DFT results

cubic Eu-Bi compound Eu4Bi3 (space group I-43d) | r²SCAN+rVV10 (remark: the magnetic order is undecided) | highest magnetic moment on any atom 6.79 μ_B | J_s 1.34 T | magnitude of the spin polarisation P at the Fermi energy 94 % | magnetic energy difference ΔE = E_other − E_FM (lowest-energy other order) 2 meV per magnetic atom
rhombohedral LiGeN (space group R-3m) | HSE06 hybrid DFT | calculated smallest valence-to-conduction band separation at the same k-point 2.44 eV
tetragonal lithium cyanamide (space group I4/mmm) | derived from r²SCAN and from AFQMC on cohesion (with the RPA's size correction) | AFQMC cohesive energy density 0.414 eV/Å³
orthorhombic lanthanum vanadate (space group Cmcm) | r2SCAN meta-GGA | calculated bandgap 3.58 eV [measured: LaVO4 (monoclinic monazite, P21/c): band gap = 3.5 eV (powder)]